Calculated properties

r2SCAN+D3(BJ) run on monoclinic GaAl₂P₂Sb [Cm], neutral Ga self-interstitial, 54-atom cell, μi = μi(pure element) (remark: doubtful) finished: defect formation energy = 3.02 eV
PBEsol run on TiPt [P4/mmm], (110) surface, 5.9 Å film finished: work function = 4.47 eV
OFR2 run on trigonal Zr₂TiPt₉ [P3̄m1] finished: density of states within about 0.4 eV of the Fermi energy = 0.458 states/eV per atom
PBEsol+DMFT run on tetragonal Nb₂Fe [I4/mcm], (100) surface, film 9.0 angstroms in thickness finished: largest long-lived d-shell local moment in the paramagnetic state = 0.630 Bohr magnetons, instantaneous d-shell moment (maximum over sites) = 1.932 Bohr magnetons, m*/m_band = 1.451
r2SCAN+rVV10 run on monoclinic W₃MoSe₆Te₂ [Cm] finished: cell length a = 6.706 Å, lattice parameter b = 27.11 Å, unit-cell parameter c = 3.358 Å
LDA run on monoclinic Y₂Zr₂N₃ [C2/m], (001) surface, film 16.6 angstroms in thickness finished: density of states within about 0.2 eV of the Fermi energy = 0.568 states/eV per atom
r2SCAN run on Sc2FePt [P4/mmm], (110) surface, 11.2 Å film finished: net magnetization = 0.41 Bohr magnetons per atom
r2SCAN+rVV10 run on Co3CuAl2 [P4mm], (110) surface, 3.9 Å film (remark: doubtful) finished: spin polarisation of the electronic states near the Fermi level = -15.28 %
vdW-DF3-opt1 run on trigonal GaAlSeS [P3m1], freestanding sheet, 2 layers thick (remark: doubtful) finished: ionization potential = 5.03 eV
r2SCAN+D3(BJ) run on monoclinic K₂CaSnO₄ [P2/m] finished: theoretical maximum gap around the Fermi energy = 2.766 eV, theoretical HOMO-LUMO gap = 2.766 eV
r2SCAN+D3(BJ) run on monoclinic Ga₆NP₃As₂ [Pm], neutral P self-interstitial, 24-atom cell, μi = μi(pure element) finished: defect formation energy = 1.48 eV
N12-SX run on orthorhombic Mo₂S₃Se [Pmc2₁], freestanding sheet, 4 layers thick (remark: doubtful) finished: ionization potential = 6.07 eV
r2SCAN run on trigonal NbS [P3m1], In atom occupying a Nb lattice site, 1 in every 18 substituted finished: substitution energy E_sub = 3.13 eV
AM05 run on monoclinic Rb₂ZrCl₄Br₂ [C2/m], In atom occupying a Zr lattice site, 1 in every 4 substituted (remark: doubtful: the moment doesn't fit the electron count, so bands are partly filled on this k-mesh) finished: theoretical maximum gap around the Fermi energy = 2.976 eV, theoretical HOMO-LUMO gap = 0.000 eV [measured: undoped Rb2ZrCl4Br2 (alloy, Fm-3m): optical gap 3.78 eV (optical band gap)]
r2SCAN run on monoclinic Ta₂W₃Mo₂ [C2/m] finished: density of states within about 0.4 eV of the Fermi energy = 0.436 states/eV per atom
r2SCAN+D3(BJ)-ATM run on HfTiInAl [P4mm] finished: density of states within about 0.4 eV of the Fermi energy = 0.689 states/eV per atom
PBEsol run on tetragonal Y₃AgCu₂ [P4/mmm], (110) surface, film 9.8 angstroms in thickness finished: work function = 3.32 eV
r2SCAN run on tetragonal LaNi₄Ge₂ [I4/mcm], (101) surface, film 5.2 angstroms in thickness finished: theoretical electronic band gap = 0.00 eV
BEEF-vdW run on orthorhombic Hf₆MnVN₂ [Amm2] finished: net magnetization = 0.49 Bohr magnetons per atom
TM run on FeC6Sn2N6 [P-3], sheet, 2 layers (remark: doubtful: the result may have an error that comes from the set-up or the analysis) finished: average electron effective mass = 1.03 m_e
r2SCAN run on trigonal NaTl₂CrCl₆ [P3̄m1], (101̄0) surface, film 17.9 angstroms in thickness finished: ionization potential = 6.60 eV
HSE06 run on orthorhombic BiGaO₃ [Pcca], Cd atom occupying a Bi lattice site, 1 in every 8 substituted (remark: doubtful: it includes the strain energy of another functional's geometry) finished: substitution energy E_sub = 2.20 eV
PBEsol run on tetragonal Sc₃Ru₂Co [P4/mmm] finished: elastic stiffness coefficient c33 = 255.5 GPa, elastic stiffness coefficient c44 = 52.05 GPa, Poisson's ratio (Hill) = 0.312, polycrystalline longitudinal elastic wave velocity vl = 5.713 km s⁻¹, transverse acoustic velocity vT in polycrystalline form = 2.988 km s⁻¹, Debye temperature derived from elastic moduli = 399.7 K
PBEsol run on cubic SrIn₅ [F4̄3m], neutral Sr-on-In antisite defect (6-fold site), supercell size: 24 atoms finished: density of states within about 0.4 eV of the Fermi energy = 0.507 states/eV per atom
SevenNet-l3i5+D3(BJ) (machine-learned potential) run on tetragonal Ru₂Ge₃ [P4̄c2], Ti atom occupying a Ru lattice site (site 1 of 3), 1 in every 16 substituted finished: substitution energy E_sub = 0.03 eV
r2SCANh run on YVO4 [C2/c] finished: theoretical maximum gap around the Fermi energy = 4.012 eV, theoretical HOMO-LUMO gap = 4.012 eV [measured: YVO4 (I41/amd): band gap 3.8 eV]
r2SCAN+rVV10 run on HfZrCN [P4mm] finished: density of states within about 0.4 eV of the Fermi energy = 0.225 states/eV per atom
PBEsol+DMFT run on rock-salt MgSe [Fm3̄m], Ti atom occupying a Mg lattice site, 1 in every 16 substituted finished: largest long-lived d-shell local moment in the paramagnetic state = 1.948 Bohr magnetons, instantaneous d-shell moment (maximum over sites) = 2.119 Bohr magnetons
MACE-MPA-0 (machine-learned potential) run on monoclinic Mn₅Co₂ [C2/c] finished: cell volume per atom = 10.6 Å³/atom
HISS+SOC run on hexagonal SrPdSb [P6̄m2], (112̄0) surface, film 11.3 angstroms in thickness finished: density of states within about 0.2 eV of the Fermi energy = 0.433 states/eV per atom
LDA run on Hf2V2SiGe [Cmcm] (remark: doubtful: it includes the strain energy of another functional's geometry) finished: ΔEf = -0.70 eV atom⁻¹
r2SCAN-L run on cubic Sc₄C₃ [I4̄3d] finished: hole effective mass mh* harmonically averaged over directions = 0.177 m_e